First-principles data

[PET-OMAD-S (machine-learned potential)] Y6InAlN8 [P-42m]: volume per atom = 16.5 A^3/atom
[rev-vdW-DF2] HfSnS4 [C2/m, no. 12]: volume per atom = 22.7 A^3/atom
[CHGNet 0.3.0 (machine-learned potential)] SiGe [Cm]: volume per atom = 22.1 A^3/atom
[SevenNet-l3i5+D3(BJ) (machine-learned potential)] SnSiS4 [P-4m2]: volume per atom = 23.1 A^3/atom
[PBE] Pb5Si3C4 [Pm, no. 6]: volume per atom = 23.2 A^3/atom
[PBE+U] Ca2ZrVO6 [P-1, no. 2]: volume per atom = 12.3 A^3/atom
[r2SCAN] LaLuAl2O6 [P4/mmm, no. 123]: volume per atom = 10.3 A^3/atom
[EAM (force field)] 4H-copper, +1.5% [11-20] uniaxial strain: volume per atom = 12.1 A^3/atom [lab value: unstrained Cu (Fm-3m): volume = 11.81 Å³/atom (diffraction)]
[PBEsol] Sr2BiNbO6 [P4/mmm]: volume per atom = 15.0 A^3/atom
[PBE+U] calcite-type zinc carbonate: volume per atom = 9.7 A^3/atom [lab value: volume = 9.39 Å³/atom (diffraction)]
[MACE-MPA-0 (machine-learned potential)] Fe5Co4Ni [R-3m]: volume per atom = 11.7 A^3/atom
[PET-OMat-S (machine-learned potential)] KScSn2O6 [P4/mmm, no. 123]: volume per atom = 13.2 A^3/atom